Computed values

Formula  Space group  System  Theory  Result  expt.
BaAg2As2  No. 139  -  DFT-PBEsol  lattice parameter a 4.492 Å; unit-cell parameter c 11.24 Å; density 7.360 g/cm3; avg. NN distance rNN 2.823 Å; min. internuclear distance 2.642 Å  a = 4.603, c = 10.867 Å (295 K, diffraction)
WMoSe4  -  ultrathin sheet  DFT-PBEsol  average two-dimensional elastic modulus E2D 119.5 N/m  -
PbSbO2Br(100)  No. 107  7.9-Å-thick slab  DFT-HSE06  EA 3.4 eV  -
zirconium titanate(100)  No. 12  12.1-Å-thick slab  WC  EA 4.3 eV  -